{"compound": "TiTaNbCo9", "space_group": "Amm2, no. 38", "system": "neutral vacancy on the Co sublattice (V_Co) (next to 8 Co, 2 Nb and 2 Ti), 24-atom simulation cell", "method": "DFT-PBEsol", "density of states N(E) averaged over approximately EF ± 0.4 eV [states/eV per atom]": 1.251, "spin polarization ratio near the Fermi energy [%]": -9.16, "net spin magnetization integrated over the cell [Bohr magnetons]": 2.461, "max. atomic spin moment ms [Bohr magnetons]": 0.351}
{"compound": "Y3GaO", "space_group": "Pm-3m, no. 221", "system": "neutral Ga antisite on the Y site (Ga_Y), 40-atom simulation cell", "method": "optB88-vdW", "density of states N(E) averaged over approximately EF ± 0.4 eV [states/eV per atom]": 0.586}
{"compound": "Ti4NbCN4", "space_group": "R3m, no. 160", "system": "neutral vacancy on the N sublattice (V_N) (site 4 of 4), vs. pure elements, 40 atoms/cell", "method": "SOGGA11", "remark": "doubtful: it includes the strain energy of another functional's geometry", "defect formation energy [eV]": 2.1}
{"compound": "BaMg2Si2(100) slab", "space_group": "I4/mmm, no. 139", "system": "6.9 Å slab", "method": "MVS", "density of states N(E) averaged over approximately EF ± 0.2 eV [states/eV per atom]": 0.465}
{"compound": "WRh5", "space_group": "Amm2, no. 38", "system": "neutral vacancy on the Rh sublattice (V_Rh) (site 2 of 5), 36-atom simulation cell", "method": "DFT-r2SCAN", "mean outward relaxation of the nearest neighbours around the defect [Å]": -0.039, "maximum change in position of a host atom [Å]": 0.072}
{"compound": "Hf4ZnN2S", "space_group": "P-6m2, no. 187", "system": "neutral N interstitial (N_i), vs. pure elements, 32 atoms/cell", "method": "r2SCAN+D3(BJ)-ATM", "defect formation energy [eV]": -1.1}
{"compound": "ordered PbS0.75Se0.25(010) slab", "space_group": "P2_1/m, no. 11", "system": "10.5 Å slab", "method": "DFT-r2SCAN", "computed minimum vertical band gap [eV]": 1.221}
{"compound": "Fe2Rh8PtAuGa4", "space_group": "I4/mmm", "method": "DFT-r2SCAN", "remark": "doubtful: it relaxed to a cell whose proportions differ from the given one's by over 8%", "energy relative to the composition-weighted average of FeRh4AuGa2 and FeRh4PtGa2 in their P4/mmm forms [meV atom⁻¹]": 0.823, "Hill-averaged Poisson ratio": 0.367, "longitudinal sound speed in the polycrystalline material [km s⁻¹]": 5.016, "speed of sound (shear waves, polycrystal) [km s⁻¹]": 2.302, "ΘD (elastic) [K]": 320.4}
{"compound": "BaAg2VS4", "space_group": "I222, no. 23", "system": "neutral vacancy on the vanadium sublattice (v_V), 32-atom simulation cell", "method": "DFT-PBEsol", "mean outward relaxation of the nearest neighbours around the defect [Å]": -0.102, "maximum change in position of a host atom [Å]": 0.469}
{"compound": "Sc3AuO6", "space_group": "P-1, no. 2", "system": "neutral vacancy on the O sublattice (V_O) (next to 4 Sc), vs. pure elements, 30 atoms/cell", "method": "SevenNet-0 (machine-learned potential)", "defect formation energy [eV]": 1.8}
{"compound": "SrCaMgAsSb(110) slab", "space_group": "Cmc2_1, no. 36", "system": "8.7 Å slab", "method": "DFT-PBEsol", "electron affinity χ [eV]": 2.3}
{"compound": "Sr2Fe3O3S2", "space_group": "Pbam, no. 55", "system": "Cl on the S site (Cl_S), 1/8 substitution", "method": "r2SCAN+rVV10", "remark": "doubtful: it includes the strain energy of another functional's geometry", "substitutional energy [eV]": -0.1}
{"compound": "AlB2-type TiB2", "space_group": "P6/mmm, no. 191", "system": "S on the B site (S_B), 1/16 substitution", "method": "DFT-r2SCAN", "substitutional energy [eV]": 4.6}
{"compound": "Ca3Zn(100) slab", "space_group": "Pnma, no. 62", "system": "11.8 Å slab", "method": "DFT (LDA)", "remark": "doubtful: it includes the strain energy of another functional's geometry", "surface energy per unit area [J/m^2]": 0.9}
{"compound": "Au2AgIn2", "space_group": "Pmmn, no. 59", "system": "neutral vacancy on the In sublattice (V_In) (10-fold site), vs. pure elements, 30 atoms/cell", "method": "DFT-r2SCAN", "defect formation energy [eV]": 1.3}
{"compound": "Ru3Ir2Ni", "space_group": "P3m1", "system": "(11-20) surface, 5.4 Å film", "method": "DFT-PBEsol", "work function φ [eV]": 4.8}
{"compound": "SrHgO2", "system": "film with its surfaces parallel to the (11-20) planes, t ≈ 12 Å, outermost Hg atoms replaced with Zn", "method": "DFT-r2SCAN", "electron affinity χ [eV]": 1.9}
{"compound": "UAsTe", "space_group": "P4/nmm, no. 129", "system": "neutral vacancy on the U sublattice (V_U), vs. pure elements, 24 atoms/cell", "method": "DFT-r2SCAN", "remark": "doubtful: it includes the strain energy of another functional's geometry", "defect formation energy [eV]": 3.6}
{"compound": "CdZn5S6", "space_group": "Cm, no. 8", "system": "neutral vacancy on the S sublattice (V_S) (site 5 of 6), vs. pure elements, 24 atoms/cell", "method": "DFT-HSE06", "remark": "doubtful: it includes the strain energy of another functional's geometry", "defect formation energy [eV]": 3.3}
{"compound": "Pt7Cu", "space_group": "Fm-3m, no. 225", "system": "Cd on the Cu site (Cd_Cu), 1/4 substitution", "method": "DFT-HSE06", "density of states N(E) averaged over approximately EF ± 0.4 eV [states/eV per atom]": 0.851}
{"compound": "Co7Ni2(11-20) slab", "space_group": "P-31m, no. 162", "system": "8.5 Å slab", "method": "EAM (force field)", "surface energy per unit area [J/m^2]": 3.2}
{"compound": "Sr2GeO4", "space_group": "P2_1/c, no. 14", "system": "Bi on the Sr site (Bi_Sr) (8-fold site), 1/8 substitution", "method": "DFT-r2SCAN", "remark": "doubtful: differences from other cells or methods may come from unequal k-meshes, smearings or other settings", "max. atomic spin moment ms [Bohr magnetons]": 0.236}
{"compound": "Sc2MnCo2Al", "space_group": "C2/m, no. 12", "method": "AM05", "density of states N(E) averaged over approximately EF ± 0.4 eV [states/eV per atom]": 1.047, "spin polarization ratio near the Fermi energy [%]": -12.85, "max. atomic spin moment ms [Bohr magnetons]": 1.943}
{"compound": "LaIrAs2", "system": "film with its surfaces parallel to the (11-20) planes, thickness ≈ 10 Å, indices referred to the ordered cell, Y substituted for the outermost La", "method": "DFT-HSE06", "work function φ [eV]": 4.2}
{"compound": "SrPb2Te3", "space_group": "P-3m1, no. 164", "method": "sX-LDA", "computed E_gap [eV]": 1.4}
{"compound": "Ba2BiNbO6", "space_group": "R3", "system": "neutral Ba vacancy (site 1 of 2), 30-atom cell, from the pure elements", "method": "SCAN+rVV10", "remark": "doubtful: it includes the strain energy of another functional's geometry", "defect formation energy [eV]": 7.1}
{"compound": "double perovskite Ba2YSbO6", "system": "Er on the Y site (Er_Y), 1/4 substitution", "method": "PET-OMat-S+D3(BJ) (machine-learned potential)", "substitutional energy [eV]": -0.1}
{"compound": "Ra2CdBi2", "space_group": "Ibam", "method": "DFT-PBEsol", "remark": "doubtful: it relaxed to a cell whose proportions differ from the given one's by over 8%", "computed ε(lowest unoccupied) − ε(highest occupied) [eV]": 0.113}
{"compound": "InAl2P2Sb(11-20) slab", "space_group": "P3m1, no. 156", "system": "6.1 Å slab", "method": "DFT-HSE06", "electron affinity χ [eV]": 4.6}
{"compound": "Mg2Rh3In", "space_group": "P4/mmm, no. 123", "system": "Sn on the In site (Sn_In), 1/4 substitution", "method": "LDA+SOC", "density of states N(E) averaged over approximately EF ± 0.4 eV [states/eV per atom]": 0.490}
{"compound": "CuBS2", "space_group": "I-42d", "method": "DD-RSH-CAM", "computed largest gap near EF [eV]": 3.155, "computed ε(lowest unoccupied) − ε(highest occupied) [eV]": 3.155, "lab value": "band gap 3.61 eV (powder, UV-Vis diffuse reflectance)"}
{"compound": "Au2Cu3", "system": "film with its surfaces parallel to the (001) planes, t ≈ 15 Å, outermost Au atoms replaced with Li", "method": "DFT-HSE06", "computed E_gap [eV]": 0.0}